DFT results

compound  symmetry  system  measured  theory  remark  result
CsCl-type PdMg  -  -1% equibiaxial strain in (001)  -  DFT (r2SCAN)  -  resistivity times mean free path, ρλ (along c) 8.397 10⁻¹⁶ Ω m²; mean in-plane stress, positive in tension 1.305 GPa
Zr2TaC3  I4/mmm  -  -  PET-OMAD-S (machine-learned potential)  without LO-TO splitting  highest zone-center phonon frequency 659 cm⁻¹
tetragonal BaO2  I4/mmm  +1.2% biaxial strain in the (001) plane  -  DFT (r2SCAN)  -  lowest optical phonon at the zone centre (negative if imaginary) 149.9 cm⁻¹
marcasite-type FeSe2  Pnnm  +1.2% equibiaxial strain in (100)  unstrained FeSe2 (Pnnm): volume = 16.51 Å³/atom (148 K, diffraction)  DFT-PBEsol  -  volume 16.2 Å³ per atom
rock-salt LaTe  -  -  density = 6.68 g/cm³ (cubic, theoretical density), a = 6.41 Å (rock-salt)  DFT-PBEsol  -  density 6.780 g/cm³; mean distance to the nearest neighbour 3.196 Å; lattice constant a 6.391 Å; mean distance from the La site to its 6 nearest neighbours 3.196 Å
SnCsAs  P63mc  -  -  PET-MAD-S 1.6 (machine-learned potential)  -  bulk modulus 23 GPa
B1 SrTe  -  -  smallest direct gap = 3.6 eV (optical spectroscopy)  DFT-PBEsol  -  theoretical smallest direct gap 2.317 eV
Al2BAs3  I-4m2  -1.5% equibiaxial strain in (110)  -  DFT (LDA)  -  energy relative to the unstrained cell 4.213 meV/atom; mean in-plane stress, positive in tension -2.342 GPa
B2 RuSi  -  uniaxial strain ε = -0.75% along [110]  -  DFT-PBE  without LO-TO splitting  highest zone-center phonon frequency 237 cm⁻¹
Ti2MoCN2  I4mm  -  -  PBE+rVV10L  doubtful: it includes the strain energy of another functional's geometry  formation energy -1.07 eV per atom
InGa3P4  P-4m2  -  -  DFT-PBEsol  -  bulk modulus 80 GPa
hcp Zr  -  +1% equibiaxial strain in (0001)  -  DFT-PBEsol  -  resistivity times mean free path, ρλ (in the basal plane) 15.06 10⁻¹⁶ Ω m²; resistivity times mean free path, ρλ (along c) 10.10 10⁻¹⁶ Ω m²; energy relative to the unstrained cell 2.322 meV/atom; mean in-plane stress, positive in tension 1.526 GPa
InGaB2N4  I-4  -  -  DFT-PBEsol  -  hole mass (harmonic mean over directions) 1.077 m_e; shear modulus (Hill average) 150.1 GPa; Young's modulus (Hill average) 374.3 GPa; elastic constant C11 440.1 GPa; elastic constant C12 155.5 GPa
rock-salt SrS  Fm-3m  at 8 GPa  -  DFT-PBEsol  -  shear modulus (Hill average) 42.38 GPa; Young's modulus (Hill average) 109.2 GPa; elastic constant C11 205.3 GPa; elastic constant C12 26.17 GPa; elastic constant C44 24.34 GPa
GaB3P4  P-43m  -  -  DFT-PBEsol  -  mean lattice thermal conductivity at 300 K 93.64 W/(m K); mean lattice thermal conductivity at 300 K with a single isotope of each element 102.4 W/(m K)
2H-SnS2  P-3m1  -  -  PBEsol on HSE06 bands + spin-orbit coupling  -  hole mobility at 300 K (in the basal plane) 5.742 cm²/(V s); hole mobility at 300 K (along c) 35.84 cm²/(V s); hole mobility at 300 K (in the strained plane, on average) 5.742 cm²/(V s); hole mobility at 300 K (normal to the strained plane) 35.84 cm²/(V s)
TaSiN2  P3m1  -  -  MACE-MPA-0 (machine-learned potential)  -  shear modulus (Hill average) 88.71 GPa; Young's modulus (Hill average) 234.5 GPa; elastic constant C11 406.2 GPa; elastic constant C12 193.8 GPa; elastic constant C13 163.4 GPa; elastic constant C33 227.0 GPa
D022 Al3Ti  -  -  -  DFT (r2SCAN)  -  density of states within about 0.2 eV of the Fermi level 0.404 states/eV per atom; mean Fermi velocity 4.993 10⁵ m/s
ScSe  Fm-3m  constrained to the ScS lattice  -  DFT-PBEsol  doubtful  resistivity at 300 K 20.2 μΩ cm
AlB3N4  P-4m2  -2.25% equibiaxial strain in (100)  -  PBEsol on HSE06 bands + spin-orbit coupling  -  electron mobility at 300 K (mean over directions) 377.2 cm²/(V s); electron mobility at 300 K (in the strained plane, on average) 413.0 cm²/(V s); electron mobility at 300 K (normal to the strained plane) 305.6 cm²/(V s); hole mobility at 300 K (mean over directions) 73.03 cm²/(V s); hole mobility at 300 K (in the strained plane, on average) 102.0 cm²/(V s); hole mobility at 300 K (normal to the strained plane) 15.20 cm²/(V s)
zinc-blende SiGe  F-43m  +1% equibiaxial strain in (001)  Si0.5Ge0.5 (alloy, amorphous): optical gap = 1.45 eV (film, hydrogenated a-Si,Ge:H, about 50 at.% Ge, glow discharge, Tauc plot)  hybrid DFT (HSE06)  -  theoretical band gap 0.95 eV
Mo2WTa  Fm-3m  -  -  DFT-PBEsol  without LO-TO splitting  highest zone-center phonon frequency 236 cm⁻¹
ZnO  F-43m  +2.4% [110] uniaxial strain, lateral dimensions fixed  unstrained ZnO (P63mc): hole mass = 0.59 m_e (overall value)  DFT-PBE  -  hole mass (harmonic mean over directions) 0.323 m_e; energy relative to the unstrained cell 4.089 meV/atom; uniaxial stress, positive in tension 4.637 GPa
TaHfN2  P-6m2  constrained to the HfMoN2 lattice  -  DFT-PBEsol  -  lowest optical phonon at the zone centre (negative if imaginary) 125.1 cm⁻¹; resistivity from phonons at 300 K (in the basal plane) 24.90 μΩ cm; resistivity from phonons at 300 K (along c) 11.81 μΩ cm; electron-phonon coupling constant λ 0.365; electrons' mean free path at 300 K 8.153 nm
MgCdO2  P4/mmm  -  -  LDA (VWN)  -  theoretical band gap 0.33 eV
3R-CuScO2  -  +3% equibiaxial strain in (10-10)  -  DFT-PBEsol  doubtful  mean electron effective mass 0.71 electron masses
ZnCdS2  P3m1  -  -  DFT-PBE  -  formation energy -0.71 eV per atom
InAlN2  R-3m  -  -  DFT-PBEsol  doubtful  hole mass (harmonic mean over directions) 0.699 m_e
TaAgCo2  P4/mmm  -  -  DFT-PBEsol  -  density 12.89 g/cm³; mean distance to the nearest neighbour 2.591 Å; lattice constant a 3.956 Å; lattice constant c 3.347 Å; mean distance from the Ag site to its 12 nearest neighbours 2.660 Å
NaHF2  R-3m  at a pressure of 6 GPa  -  PBE0  -  theoretical band gap 10.49 eV
AlScYN3  P3m1  -1% equibiaxial strain in (0001)  -  GW (G0W0 from PBE)  -  theoretical band gap 0.97 eV
AlN  -  +2% equibiaxial strain in (0001)  -  r2SCAN+rVV10  -  mean electron effective mass 0.30 electron masses